Compound, Space group, System, Theory, Calculated band gap [eV], expt.
LaAlNb₂O₈, #8, -, DFT-HSE06, 4.46, -
ordered Cs₀.₆Rb₀.₄Br₀.₄I₀.₆, #139, uniaxially strained by +2.4% along [001], HSE06+D3(BJ), 4.74, -
ordered In₀.₅Al₁.₅O₃, #8, -, WC, 3.06, -
Y₂Hf₂O₅Se₂, #139, external pressure of 4 GPa, DFT-r2SCAN, 2.56, -
ordered Si₀.₇₅Ge₀.₂₅O₂, #47, "+1.5% uniaxial deformation along [100], cell otherwise fixed", PBE0@PBE, 6.58, -
ordered Ge₀.₅Si₂.₅N₄, #6, -, HSE06@PBE, 5.63, -
CoCu₃Al₅, #10, external pressure of 4 GPa, DFT-PBEsol, 0.00, -
CuTe, #216, -, WC, 0.00, -
MgS, #186, -1.2% (0001) biaxial strain, HSE06@PBE, 4.72, -
CdZrN₂, #166, -, DFT-PBE, 1.67, -
GaAlN2, P3m1, -1% biaxial strain in the (0001) plane, GW (G0W0 from PBE), 3.94, -
ordered Ga₀.₇₅Al₀.₂₅N, #215, +3% (110) biaxial strain, HSE06@PBE, 3.24, "Ga0.75Al0.25N (alloy, P63mc): band gap 3.95 eV (film, 106 nm, 300 K, spectroscopic ellipsometry)"
ordered BaZr₀.₅Ti₀.₅O₃, #225, external pressure of 5 GPa, DFT-HSE06, 3.80, "BaZr0.5Ti0.5O3 (alloy, Pm-3m) at ambient pressure: band gap 3.3 eV (diffuse reflectance)"
LaY₃N₄, #65, -, r2SCAN0, 2.01, -
NbWS₂Se₂, -, 2D sheet, GFN1-xTB (tight binding), 0.00, -
InAuO, #67, -, rSCAN, 0.00, -